## barium copper selenide BaCu₂Se₂ in I4/mmm, no. 139
DFT-PBEsol results
lattice parameter along the a axis: 3.992 Å
unit-cell edge length c: 12.93 Å
lab value: a = 4.04 Å

## copper rhodium oxide CuRh₂O₄ in Fd3̄m, no. 227
DFT (LDA) results
maximum spin magnetic moment on a single atom: 0.116 Bohr magnetons
lab value: CuRh2O4 (tetragonally distorted spinel, I41/amd): ordered moment = 0.56 μB (powder, for Cu, 4 K, neutron scattering)

## niobium molybdenum sulfide NbMoS₄ in Cm, no. 8
r2SCAN+D3(BJ) results
lattice parameter along the a axis: 12.16 Å
b-axis length: 3.260 Å
unit-cell edge length c: 5.659 Å
ρ: 4.751 g cm⁻³
avg. NN distance rNN: 2.419 Å
cell angle beta (conventional cell): 99.05 degrees

## tin triphosphide in R3̄m, no. 166, point defect Sn_P⁰, 32-atom cell, P-rich
DFT-PBE results
ΔEf: 0.58 eV